Simulation summary

- sulfur in #63: HSE06+D3 volume 25.8 Å3/atom; vs expt.: S (Fddd): volume = 25.76 Å³/atom (298 K, diffraction)
- VNi7 intermetallic in #225, +3% (001) biaxial strain: GGA-PBEsol volume 10.8 Å3/atom
- Li2SrGeSe4 in I-42m, at 1.5 GPa: HSE volume 23.3 Å3/atom
- LaSc3As4Se4 in #6, +2.25% (010) biaxial strain: HSE volume 21.7 Å3/atom
- Sc2S2Se in #166: PET-OMat-S+D3(BJ) (machine-learned potential) volume 21.7 Å3/atom
- strontium lead copper arsenide (SrPbCu2As2) in #164: PET-MAD-S 1.6 (machine-learned potential) volume 21.8 Å3/atom
- keatite (silica) in #96: GGA-PBEsol volume 14.3 Å3/atom; vs expt.: volume = 13.34 Å³/atom (diffraction)
- MgB2S4 in I4/m: SevenNet-l3i5 (machine-learned potential) volume 17.3 Å3/atom